Calculated properties

MoSeTe in P-6m2, No. 187 was studied in PBE+D3(BJ), where its elastic constant C$_{13}$ equals 15.08 GPa, its elastic constant C$_{33}$ equals 69.72 GPa, its elastic constant C$_{44}$ equals 27.15 GPa and its Poisson's ratio (Hill) equals 0.189.
Within DFT (PBEsol), Hf$_{3}$InN$_{4}$ in Pm-3m, No. 221 (remark: doubtful: the average over energy may be far from the value at the Fermi level itself, and can even change the other way) is found to have a density of states N(E) averaged over approximately E$_{F}$ ± 0.2 eV of 0.274 states/eV per atom.
Ca2AsVO6 in I4/m was studied in DFT (PBE), where its formation energy equals -2.3 eV/atom.
Within MACE-MPA-0 (machine-learned potential), NiSc in Pm-3m (-3% biaxial strain in the (001) plane) is found to have a volume of 15 Å3/atom. As measured, unstrained NiSc (Pm-3m) has a volume of 15.94 Å³/atom (diffraction).